- HfScLaBaO₆ in R3: SevenNet-0 (machine-learned potential) volume 15.5 Å³/atom
- CdMg₃O₄ in P6̄m2: rSCAN calculated smallest direct gap 2.071 eV
- CrNb₃C₄ in Pm3̄m, -1% biaxial strain in the (001) plane: AM05 density of states within about 0.2 eV of the Fermi level 0.380 states/eV per atom, spin polarisation near the Fermi level 7.43 %, largest spin moment on one atom 1.992 μB, energy relative to the unstrained cell 5.402 meV/atom, mean in-plane stress, positive in tension -8.141 GPa
- KTlCu4Nb2S8 in Pm, -2% biaxial strain in the (100) plane: DFT-r2SCAN longest distance from Nb to its first shell of neighbours 2.332 Å, strain normal to the (100) plane 0.764 %
- Cs2Al2P2S in C2/m, +2% biaxial strain in the (001) plane: DFT-PBEsol energy relative to the unstrained cell 5.066 meV/atom, mean in-plane stress, positive in tension 1.443 GPa
- Al₄Ga₃InLa₂Ba₂ in I4mm: DFT-PBEsol volume 26.1 Å³/atom
- silicon phosphide (SiP) in R3m, on the lattice of GeP: r²SCAN+rVV10 (remark: without LO-TO splitting) highest zone-center phonon 525 cm-1 [measured: unstrained SiP (Cmc21): highest zone-centre phonon = 554 cm⁻¹ (polarised Raman)]
- CuInSe2 in P-4m2, +3% biaxial strain in the (001) plane, other dimensions held: PET-OMAD-S+D3(BJ) (machine-learned potential) energy relative to the unstrained cell 17.32 meV/atom, mean in-plane stress, positive in tension 3.702 GPa
- RbMoTeO6 in P312: DFT-r2SCAN volume 16.9 Å³/atom
- B₃Sb₂P in Cmc2₁: r²SCAN+D3(BJ) highest zone-centre vibration of the computed cell 753.5 cm⁻¹, energy of mixing from BP and BSb in the P63mc structure 42.84 meV/atom
- CaCo2SiGa in I4mm: DFT-r2SCAN density of states within about 0.2 eV of the Fermi level 0.522 states/eV per atom
- Al₄InAsSb₄ in R3m: SOGGA calculated band gap 0.00 eV
- Al₄P₃Sb in R3m: GFN1-xTB (tight binding) volume 22.2 Å³/atom
- B₃P₂Sb in Imm2: PET-OMAD-S (machine-learned potential) bulk modulus 137 GPa
- GaAlIn₂Te₄ in Cm: DFT-HSE06 calculated band gap 0.88 eV
- TiAg₂Na₂Se₄ in C222: DFT-PBEsol (remark: without LO-TO splitting) highest zone-center phonon 324 cm-1
- In₂Pt₄CdMgBa₂ in C222: SevenNet-0 (machine-learned potential) formation energy -0.71 eV/atom
- Mg₄KSb₃ in P4/mmm, at 2 GPa: DFT-PBEsol (remark: without LO-TO splitting) highest zone-center phonon 285 cm-1
- CdMgSTe in Pmm2: DFT-PBEsol calculated smallest direct gap 1.085 eV
- Y2CuTe in R3m: DFT-PBEsol bulk modulus 65 GPa
- titanium monosilicide (TiSi) in P4/mmm: OFR2 density of states within about 0.2 eV of the Fermi level 0.917 states/eV per atom
- BiSbO₃ in Pna2₁, +3% uniaxial strain along [100], other dimensions held: DFT-r2SCAN (remark: without LO-TO splitting) highest zone-center phonon 670 cm-1
- strontium gallate (SrGa₂O₄) in P2₁: DFT-PBEsol volume 14.3 Å³/atom [measured: SrGa2O4 (P21/c): volume = 14.42 Å³/atom (diffraction)]
- InAu₃Sb₂ in I4/mmm, +5.4% shear strain between [100] and [001]: DFT (LDA) density of states within about 0.2 eV of the Fermi level 0.426 states/eV per atom
- tin(II) telluride (SnTe) in Pnma, at 4 GPa: DFT (LDA) (remark: without LO-TO splitting) highest zone-center phonon 145 cm-1
- AgYSrSe₃ in Cmcm: DFT-PBEsol electron effective mass 0.73 m_e
- SBr in Aea2, at 6 GPa: r²SCAN+D3(BJ) volume 22.3 Å³/atom [measured: SBr (Aea2) at ambient pressure: volume = 30.02 Å³/atom (diffraction)]
- Sn₂ZrHf₃ in P4̄m2, -1.5% biaxial strain in the (001) plane: rev-vdW-DF2 volume 22.4 Å³/atom
- AlNaS₂ in R3̄m: vdW-DF2 electron effective mass 0.20 m_e
- Hf4NbMo in Cmmm: DFT-PBEsol bulk modulus 132 GPa
- ThO2 in Fm-3m, at 3 GPa: DD-RSH-CAM calculated smallest direct gap 7.484 eV [measured: ThO2 (fluorite (cubic), Fm-3m) at ambient pressure: band gap = 5.4 eV (single crystal, spectroscopic ellipsometry)]
- InY₂O in R3̄m: SevenNet-l3i5 (machine-learned potential) elastic constant C44 37.86 GPa, Poisson's ratio (Hill average) 0.382, longitudinal speed of sound in a polycrystal 4.564 km/s, transverse speed of sound in a polycrystal 1.995 km/s, elastic Debye temperature 247.2 K